cubic CdGeV6 [Pm-3, cubic] was studied in PBEsol, where its volume equals 13.8 Å³ per atom.
Within PET-OMat-S+D3(BJ) (machine-learned potential), monoclinic Mo2S3Se [C2/m, monoclinic] is found to have a volume of 18.1 Å³ per atom.
Within MACE-MPA-0+D3(BJ) (machine-learned potential), tetragonal BiOBr [P4/nmm] is found to have a volume of 20.6 Å³ per atom. When BiOBr (P4/nmm) is measured, the volume is 20.64 Å³/atom (diffraction).
Within PBEsol, tetragonal Al2PSb [P-4m2, tetragonal] is found to have a volume of 24.6 Å³ per atom.
rhombohedral GePTe2Ti [R3m, rhombohedral] was studied in PBE+D3(BJ), where its volume equals 22.2 Å³ per atom.
Within LDA, tetragonal LaNbO8Si2 [I-4m2, tetragonal] is found to have a volume of 11.5 Å³ per atom.
Within PBEsol, orthorhombic MoW [Imma, orthorhombic] is found to have a volume of 15.5 Å³ per atom.
Within PBEsol, SrFe2As2 [I4/mmm] is found to have a volume of 17.4 Å³ per atom. Measurements on it find a volume of 19.04 Å³/atom (diffraction).